Simulation summary

BiCoRh₂ in I4/mmm, parallel spin configuration; HSE12s; magnetic moment 0.64 μB per atom
AlRuCrHf in F4̄3m, spin arrangement: tetrahedral; LDA; magnetic moment 0.00 μB per atom
Ce₂Se₂BrCl in P4̄m2, +2% uniaxial deformation along [001]; LDA; magnetic moment 0.32 μB per atom
Mn₇Ge in Fm3̄m; LDA; magnetic moment 2.36 μB per atom
ZrCrSb in Pnma; PBEsol+SOC; magnetic moment 0.00 μB per atom
NiCo₃Nb₂Si₄ in P4̄m2; LDA; magnetic moment 0.00 μB per atom
CrMn₂Se₄ in P4̄2m; LDA (remark: doubtful: the run may have ended in a false, metastable or unconverged electronic or spin state); magnetic moment 0.85 μB per atom
Ta2MoPd9 in P4/mmm, +3.6% biaxial strain in the (001) plane, other dimensions held; r²SCAN; magnetic moment 0.35 μB per atom
Fe₂NbSr₃S₉ in P3̄m1; HSE; magnetic moment 0.60 μB per atom
InRh₂Fe in Pm3̄m; SOGGA; magnetic moment 1.05 μB per atom
BaMn2Ge2 in I4/mmm, +1% biaxial strain in the (001) plane; r²SCAN; magnetic moment 1.22 μB per atom
BaMnCO3F2 in P63/m, spins ferromagnetic; TASK; magnetic moment 0.62 μB per atom
VClBr₃ in Pmn2₁; HSE06+D3(BJ); magnetic moment 0.20 μB per atom
TlNiAlF6 in P312; mBJ; magnetic moment 0.22 μB per atom
RuFeNa₂O₆ in R3̄; HSE (remark: doubtful); magnetic moment 0.23 μB per atom
Cr₂CuSe₄ in Fd3̄m, -0.75% uniaxial deformation along [111]; GGA-PBEsol; magnetic moment 0.74 μB per atom; vs observed: unstrained Cr2CuSe4 (Fd-3m): net moment 0.719 μB/atom (give or take 0.13, at 4.2 K, by magnetisation measurement)
L12 GaFe₃, -0.75% uniaxial deformation along [111]; LDA (VWN); magnetic moment 1.67 μB per atom
Ni₂CoFe₄ in Fmm2, +3% equibiaxial strain in (001); r²SCAN; magnetic moment 2.04 μB per atom
Ni₃Mn₃Sc₅Mg in Imm2; GGA-PBEsol; magnetic moment 0.59 μB per atom
Mn₃Ta₂Hf in I4/mmm, I4/mmm atomic arrangement with 56% mixed pairs; GGA-PBEsol (remark: doubtful: the cells may be in different spin or electronic states, so their differences needn't come from the stated change); magnetic moment 0.05 μB per atom
Pd₄Fe in I4/m, parallel spin configuration; r²SCAN; magnetic moment 0.91 μB per atom
HgMn₂MgSTe₃ in Pm; MVS (remark: not the ground state); magnetic moment 1.25 μB per atom
Ni₉ScY₂ in R3̄m; BEEF-vdW; magnetic moment 0.05 μB per atom
VS2 in P-6m2; r2SCAN+SOC; magnetic moment 0.32 μB per atom